DFT results

compound	space group	case	functional	remark	result	measured
Ti	Im-3m	-	DFT-LDA	-	mean density of states in a window of roughly ±0.2 eV centred on E$_F$ 2.012 states/eV per atom; mean Fermi speed 3.234 10⁵ m/s	-
F5 Nb1	I4/m, #87	-	PBE+D3(BJ)	-	V/N 15.2 Å³ per atom	F5 Nb1 (C2/m): volume = 14.72 Å³/atom (diffraction)
Gd1 O3 Sc1	P3m1, #156	-	SevenNet-l3i5 (machine-learned potential)	-	V/N 13.0 Å³ per atom	Gd1 O3 Sc1 (Pnma): volume = 12.47 Å³/atom (diffraction)
zincblende AlP	-	-	PET-OMAD-S (machine-learned potential)	-	Hill shear modulus 42.97 GPa; VRH-averaged elastic modulus E 109.9 GPa; c$_{11}$ 121.3 GPa; c$_{12}$ 63.66 GPa; c$_{44}$ 56.20 GPa; Poisson's ratio (Voigt–Reuss–Hill average) 0.279	-
C1 N2 Nb2 Ta1	P-6m2, #187	-	r2SCAN meta-GGA	-	mean density of states in a window of roughly ±0.2 eV centred on E$_F$ 0.391 states/eV per atom	-
Co1 Ge1 Ni1 Si1	P2$_1$, #4	under uniaxial strain of -2.4% in the [100] direction	DFT (PBE)	-	V/N 11.9 Å³ per atom	-
ZrTi3Si4	Pmm2	-	DFT (PBEsol)	-	V/N 15.2 Å³ per atom	-
Ba1 O2 Se1 Zr1	P4/mmm, #123	at p = 10 GPa	DFT (PBEsol)	-	V/N 17.8 Å³ per atom	-
NbZrN2	P-6m2	-	PW91	-	V/N 11.5 Å³ per atom	-
Nb1 O4 W1	Cmmm, #65	-	DFT (PBEsol)	-	V/N 11.3 Å³ per atom	-
Ag2 K1 P1 S4	I-42m, #121	at p = 6 GPa	PBEsol+D3	-	harmonic mean of the directional hole effective masses 0.349 m_0	-
Fe1 Re5 Sn2	Amm2, #38	at p = 15 GPa	DFT (PBEsol)	-	net magnetic moment μ 0.20 μB per atom	-
Zn3P2O8	C2/c	+1.2% uniaxial strain along [001]	MACE-MPA-0 (machine-learned potential)	-	strain-induced change in total energy 0.211 meV per atom; tension-positive uniaxial stress 0.420 GPa	-
Ta3VO10	Amm2	-	DFT (PBEsol)	without LO-TO splitting	top zone-centre optical mode 1015 cm^-1	-
Mo4GaSe8	F-43m	-0.8% biaxial strain in the (001) plane	DFT (PBEsol)	doubtful: the smearing may have much effect on the result	net magnetic moment μ 0.06 μB per atom	-
Hg2 S3 Se1 Zn2	Pmm2, #25	under uniaxial strain of +1.6% in the [100] direction	DFT (PBE)	doubtful: the gap is so narrow that the bands may be inverted	electron effective mass 0.04 m_0	-
ordered InSb$_{0.25}$As$_{0.75}$	Amm2, #38	-	DFT (PBEsol)	-	V/N 29.8 Å³ per atom	-
InGa3Sb4	R3m	at 4 GPa	vdW-DF-C09	-	V/N 28.6 Å³ per atom	-
Al3 C3 Sc1	P6$_3$/mmc, #194	+2.25% isotropic strain within the (0001) plane	r2SCAN meta-GGA	-	wavenumber of the lowest-lying optical phonon at the Brillouin zone centre (negative if imaginary) -60.91 cm^-1	-
Bi5 Cd1	P-62m, #189	at p = 6 GPa	DFT (PBEsol)	doubtful	mean density of states in a window of roughly ±0.2 eV centred on E$_F$ 0.546 states/eV per atom	-
hexagonal Pt$_2$Si	-	under uniaxial strain of +3.6% in the [0001] direction	r2SCAN+rVV10	-	V/N 14.7 Å³ per atom	unstrained Pt2Si (I4/mmm): volume = 15.49 Å³/atom (diffraction)
ordered Ge$_{0.125}$Sn$_{0.875}$	P-43m, #215	under uniaxial strain of +1.6% in the [110] direction	WC	-	mean density of states in a window of roughly ±0.2 eV centred on E$_F$ 0.093 states/eV per atom	-
C2 Si1 Ta1	R3m, #160	-	DFT (PBEsol)	-	mean density of states in a window of roughly ±0.2 eV centred on E$_F$ 0.386 states/eV per atom; mean Fermi speed 3.715 10⁵ m/s	-
Ag6 Si1 Zn1	Pmm2, #25	+0.75% isotropic strain within the (001) plane	r2SCAN meta-GGA	-	mean density of states in a window of roughly ±0.2 eV centred on E$_F$ 0.232 states/eV per atom; strain-induced change in total energy 0.828 meV per atom; average in-plane stress (σ$_{xx}$ + σ$_{yy}$)/2 (tensile > 0) 1.108 GPa	-
Ni2 Ru1 Si6	P-3m1, #164	(0001) biaxial strain, ε$_∥$ = +2.4%, ε$_⊥$ = 0	DFT (PBEsol)	doubtful	strain-induced change in total energy 16.57 meV per atom	-
Y2PCl3	P4/mmm	+1.5% biaxial strain in the (100) plane, other dimensions held	DFT (PBEsol)	-	average nearest-neighbor distance 2.682 angstrom; shortest Y–neighbor distance in the first coordination shell 2.655 angstrom; maximum first-shell Y–neighbour separation r$_{max}$ 2.777 angstrom	-
InNaO	P4/mmm	-	DFT (PBEsol)	-	mean density of states in a window of roughly ±0.4 eV centred on E$_F$ 0.228 states/eV per atom	-
Li2CdPb	Fm-3m	-	PBE+D3	-	V/N 19.4 Å³ per atom	volume = 18.71 Å³/atom (diffraction)
C3 Hf2 N1 Zr2	R-3m, #166	(0001) biaxial strain, ε$_∥$ = +1%, ε$_⊥$ = 0	vdW-DF-C09	-	mean density of states in a window of roughly ±0.2 eV centred on E$_F$ 0.146 states/eV per atom	-
N3 Sc2 Y1	P-3m1, #164	-	PET-OMat-S (machine-learned potential)	-	bulk modulus 177 GPa	-
Ruddlesden–Popper Sr$_2$FeO$_3$F	-	+1% isotropic strain within the (001) plane	MACE-MPA-0 (machine-learned potential)	-	V/N 14.8 Å³ per atom	unstrained Sr2FeO3F (P4/nmm): volume = 14.05 Å³/atom (293 K, diffraction)
Pt1 Si3 Sm1	I4mm, #107	-1.5% isotropic strain within the (001) plane	SevenNet-l3i5 (machine-learned potential)	-	V/N 17.7 Å³ per atom	-